Simulation summary

crystal  space group  functional  V/N [Å3/atom]  lab value
CaPd4Si2  P42/mnm  r²SCAN  16  -
ZrSe2S  P21/m  r2SCAN+rVV10  23  -
Li3Ba2NbN4  C2/c  r²SCAN  15  -
FeCoB3  Cmcm  r²SCAN  8  -
Sc3Ni3Al  Cmcm  r²SCAN  16  -
Ba5Bi2O2  P4/mmm  r2SCAN+rVV10  34  -
SnS2  R-3m  r2SCAN+rVV10  23  -
DyNi4Si  Cmmm  r²SCAN  13  -
Fe5Ni2  R-3m  r²SCAN  11  -
Bi2SnSe4  R-3m  HSE06+D3  27  -
Lu5NiPb3  P63/mcm  r²SCAN  25  -
CrNbO4  C2/m  r²SCAN  12  -
Li2CdSnS4  Pmn21  r²SCAN  23  volume 22.48 Å³/atom (296 K, diffraction)
Sc2MgIr3  Cmmm  r²SCAN  16  -
LaRhI  P-3m1  r²SCAN  33  -
monoclinic Li2SO4  -  HSE  12  volume 11.70 Å³/atom (diffraction)